{"formula": "monoclinic C18H10Cl2N2O4", "sg": "P21/c", "case": "at 6 GPa", "expt.": "C18H10Cl2N2O4 (P21/c) at ambient pressure: volume 10.73 Å³/atom (300 K, diffraction)", "xc": "r2SCAN+D3(BJ)", "atomic volume [Å3/atom]": 8.3}
{"formula": "trigonal La6O6S2Se", "sg": "P-31m", "xc": "MACE-MPA-0 (machine-learned potential)", "atomic volume [Å3/atom]": 20.2}
{"formula": "Cs2KRbMg2Cd2Sb4", "sg": "Fmm2", "case": "-1.2% uniaxial strain along [100]", "xc": "DFT (PBEsol)", "atomic volume [Å3/atom]": 33.8}
{"formula": "rhombohedral Al6InSb7", "sg": "R3", "xc": "hybrid DFT (HSE06)", "atomic volume [Å3/atom]": 30.1}
{"formula": "trigonal C2Cr3N4Nb3", "sg": "P3m1", "xc": "MACE-MPA-0 (machine-learned potential)", "atomic volume [Å3/atom]": 9.8}
{"formula": "orthorhombic BaHfS4Sr", "sg": "Cmmm", "case": "+0.5% biaxial strain in the (001) plane", "xc": "r2SCAN+SOC", "atomic volume [Å3/atom]": 26.9}
{"formula": "B20 GeRu", "case": "-0.75% uniaxial strain along [001]", "xc": "PET-OMat-S (machine-learned potential)", "atomic volume [Å3/atom]": 14.6}
{"formula": "tetragonal Al2FeInRh4", "sg": "P4/mmm", "xc": "r2SCAN+rVV10", "remark": "not the ground state", "atomic volume [Å3/atom]": 14.0}
{"formula": "tetragonal Al2Fe2NiRhTi2", "sg": "P-4m2", "xc": "PET-OMat-S (machine-learned potential)", "atomic volume [Å3/atom]": 12.9}
{"formula": "monoclinic N2TiV", "sg": "C2/m", "case": "-0.75% uniaxial strain along [001]", "xc": "DFT (r2SCAN)", "atomic volume [Å3/atom]": 9.1}
{"formula": "triclinic C10H8Cl2AgI2N2", "sg": "P-1", "xc": "r2SCAN+D3(BJ)", "atomic volume [Å3/atom]": 13.7}
{"formula": "cubic Ba2O6RuZn", "sg": "Fm-3m", "xc": "DFT (PBEsol)", "remark": "not the ground state", "atomic volume [Å3/atom]": 12.9}
{"formula": "monoclinic AlGaInSb3", "sg": "Cm", "case": "-3% uniaxial strain along [001]", "xc": "DFT (PBEsol)", "atomic volume [Å3/atom]": 30.3}
{"formula": "trigonal ordered Ga0.5Al0.5P", "sg": "P3m1", "xc": "DFT (PBEsol)", "atomic volume [Å3/atom]": 20.3}
{"formula": "orthorhombic Ca2GeSiSr2", "sg": "Imma", "case": "-1.5% biaxial strain in the (001) plane", "xc": "CHGNet 0.3.0+D3(BJ) (machine-learned potential)", "remark": "doubtful: it relaxed to a cell whose proportions differ from the given one's by over 8%", "atomic volume [Å3/atom]": 29.9}
{"formula": "trigonal As2BaO8Ti", "sg": "P-3", "case": "+1.5% biaxial strain in the (0001) plane", "xc": "MACE-MPA-0 (machine-learned potential)", "atomic volume [Å3/atom]": 15.4}
{"formula": "orthorhombic In3Ti5", "sg": "Cmmm", "xc": "DFT (PBEsol)", "atomic volume [Å3/atom]": 18.0}
{"formula": "monoclinic AsAuSe", "sg": "P21/m", "case": "at 3 GPa", "xc": "DFT (r2SCAN)", "atomic volume [Å3/atom]": 19.9}
{"formula": "orthorhombic AsSSbTe2", "sg": "Imm2", "xc": "DFT (PBEsol)", "atomic volume [Å3/atom]": 26.0}
{"formula": "α-CW2", "sg": "P-3m1", "xc": "SevenNet-0 (machine-learned potential)", "atomic volume [Å3/atom]": 12.7}
{"formula": "rhombohedral InPd6", "sg": "R-3", "xc": "DFT (PBEsol)", "atomic volume [Å3/atom]": 15.3}
{"formula": "monoclinic Nb3Ru", "sg": "P21/m", "xc": "DFT (PBEsol)", "remark": "doubtful: it relaxed to a cell whose proportions differ from the given one's by over 8%", "atomic volume [Å3/atom]": 16.4}
{"formula": "Lu3O", "sg": "P63/mcm", "case": "+0.8% biaxial strain in the (10-10) plane", "xc": "DFT (PBEsol)", "atomic volume [Å3/atom]": 21.0}
{"formula": "cubic BaBiNaO6Ti", "sg": "F-43m", "xc": "SevenNet-0+D3(BJ) (machine-learned potential)", "atomic volume [Å3/atom]": 13.6}
{"formula": "trirutile zinc tantalate", "case": "+0.5% biaxial strain in the (100) plane", "expt.": "unstrained ZnTa2O6 (Pbcn): volume 11.32 Å³/atom (diffraction)", "xc": "DFT (PBEsol)", "atomic volume [Å3/atom]": 11.5}
{"formula": "tetragonal SrZrO3", "sg": "I4/mcm", "case": "at 3 GPa", "expt.": "SrZrO3 (Pnma) at ambient pressure: volume 13.79 Å³/atom (diffraction)", "xc": "rigid-ion Morse (force field)", "atomic volume [Å3/atom]": 13.9}
{"formula": "rhombohedral AsK2PPb2", "sg": "R3m", "xc": "SevenNet-l3i5 (machine-learned potential)", "atomic volume [Å3/atom]": 34.9}
{"formula": "monoclinic platinum silicide", "sg": "C2/m", "expt.": "PtSi (Pnma): volume 14.79 Å³/atom (diffraction)", "xc": "hybrid DFT (HSE06)", "atomic volume [Å3/atom]": 15.5}
{"formula": "CoPtIr2Ge2Si6", "sg": "Pm", "case": "-1% biaxial strain in the (001) plane", "xc": "MACE-MPA-0 (machine-learned potential)", "atomic volume [Å3/atom]": 15.6}
{"formula": "monoclinic CoGe2Hf2", "sg": "C2/m", "case": "at 15 GPa", "xc": "PET-OMat-S (machine-learned potential)", "atomic volume [Å3/atom]": 15.2}
{"formula": "monoclinic KS2Se2SiY", "sg": "P21", "xc": "MACE-MPA-0 (machine-learned potential)", "atomic volume [Å3/atom]": 27.4}
{"formula": "tetragonal Cu3Fe6Ni2Pd", "sg": "P4/mmm", "xc": "DFT (r2SCAN)", "atomic volume [Å3/atom]": 11.9}